DFT results

Within MACE-MPA-0 (machine-learned potential), SrYAgSe3 (strontium yttrium silver selenide) (Cmcm) (+1.5% (100) biaxial strain) is found to have a volume of 26.6 Å3/atom. Within DFT-HSE06, Y4Po3Te (Pm-3m) is found to have a volume of 30.8 Å3/atom. Within DFT-r2SCAN, Ga4NAs3 (Pmm2) is found to have a volume of 19.5 Å3/atom. Ga5N2P2As (Imm2) (-1% uniaxial deformation along [010]) was studied in DFT-PBEsol, where its volume equals 16.5 Å3/atom. Within DFT-PBEsol, MoNiAg2Al6 intermetallic (Amm2) (-1% uniaxial deformation along [100]) is found to have a volume of 14.8 Å3/atom. Within r2SCAN+rVV10, C6H6N2O5 (P21/c) is found to have a volume of 9.6 Å3/atom. As measured, it has a volume of 10.14 Å³/atom (150 K, diffraction). Within DFT-PBEsol, RuWO4 (ruthenium tungsten oxide) (Cmmm) is found to have a volume of 10.7 Å3/atom. chalcopyrite ZnSnSb2 (+3% uniaxial deformation along [100]) was studied in BEEF-vdW, where its volume equals 33.9 Å3/atom. Within PET-OMat-S (machine-learned potential), U2Hf intermetallic (P6/mmm) is found to have a volume of 20.7 Å3/atom. Ag2ZnSnSeTe3 (Cm) was studied in DFT-r2SCAN, where its volume equals 30.6 Å3/atom. Within r2SCAN+rVV10, WCu8 intermetallic (I4/mmm) is found to have a volume of 11.9 Å3/atom. NbPd6Cu (Cmmm) (Cmmm order) was studied in PET-OMat-S (machine-learned potential), where its volume equals 15.2 Å3/atom. ZrV2N (zirconium vanadium nitride) (P4/nmm) was studied in PET-OMat-S (machine-learned potential), where its volume equals 13.2 Å3/atom. TiCo4Ge3 (titanium cobalt germanide) (I4/mmm) (+1.2% (001) biaxial strain) was studied in PET-OMat-S (machine-learned potential), where its volume equals 12.5 Å3/atom. ordered Ag3Al0.5In1.5 (Cm) was studied in DFT-r2SCAN, where its volume equals 19.0 Å3/atom. LiY2Cu2 intermetallic (P4/mbm) (external pressure of 4 GPa) was studied in DFT-PBEsol, where its volume equals 19.4 Å3/atom. Bi2Te3 (bismuth telluride) (R-3c) was studied in B1WC, where its volume equals 36.7 Å3/atom. Measurements on Bi2Te3 (R-3m) find a volume of 33.87 Å³/atom (diffraction). Within DFT-PBEsol, Cu3PSe4 (Pmn21) is found to have a volume of 19.9 Å3/atom. Experiment gives Cu3PSe4 (Pmn21) a volume of 20.45 Å³/atom (diffraction). Within DFT-PBEsol, Sr2Ni3O5 (strontium nickel oxide) (Cmmm) (remark: doubtful) is found to have a volume of 12.6 Å3/atom. fluorite-type PtSn2 (Fm-3m) (-0.75% (111) biaxial strain) was studied in DFT-r2SCAN, where its volume equals 22.6 Å3/atom. In the lab, unstrained PtSn2 (Fm-3m) shows a volume of 22.25 Å³/atom (diffraction). Within DFT-PBEsol, Sr6AgIn intermetallic (I4/mmm) (-1.5% uniaxial deformation along [110]) is found to have a volume of 40.8 Å3/atom. Within DFT-PBEsol, In3Ga2AlP6 (Pm) (at 1.5 GPa) is found to have a volume of 22.2 Å3/atom. Bi2AsSeCl (I-4m2) was studied in TPSS, where its volume equals 27.8 Å3/atom. Within DFT-PBEsol, Pt2Ge3 (platinum germanide) (P-3m1) is found to have a volume of 17.6 Å3/atom.